PET-MAD-S 1.6+D3(BJ) (machine-learned potential) predicts that BiSbTe5 [Cm, #8] (-2% uniaxial strain along [010]) has an average volume per atom of 37.2 Å³ per atom. r2SCAN predicts that Ga2STe2 [Imm2, #44] has an average volume per atom of 29.2 Å³ per atom. PBEsol gives Sc2Y4C3 [C2/m, #12] an average volume per atom of 20.7 Å³ per atom. LDA gives VSn [P213] an average volume per atom of 16.9 Å³ per atom. BEEF-vdW predicts that InAu5Sb [P4/mmm, #123] has an average volume per atom of 21.7 Å³ per atom. r²SCAN+D3(BJ) predicts that Bi2OSe2 [C2/m, #12] has an average volume per atom of 25.3 Å³ per atom. MS0 predicts that BiLiK2 [Cmcm, #63] has an average volume per atom of 37.4 Å³ per atom. PBEsol predicts that Ti2CuPb [P4/mmm] has an average volume per atom of 16.6 Å³ per atom. PBEsol predicts that Ca2Si [Fm-3m, #225] (+4.5% uniaxial strain along [001]) has an average volume per atom of 30.7 Å³ per atom. PBEsol gives Mn3FeB2 [Fmm2, #42] (+2% biaxial strain in the (001) plane) an average volume per atom of 8.6 Å³ per atom. r2SCAN gives α-Al4SiC4 (+2% uniaxial strain along [1-100]) an average volume per atom of 11.3 Å³ per atom. As measured, unstrained Al4SiC4 (P63mc) has a volume of 11.20 Å³/atom (298 K, diffraction). HSE06 predicts that Pt2Si [I4/mmm] (+2% uniaxial strain along [001]) has an average volume per atom of 15.5 Å³ per atom. In the lab, unstrained Pt2Si (I4/mmm) shows a volume of 15.49 Å³/atom (diffraction).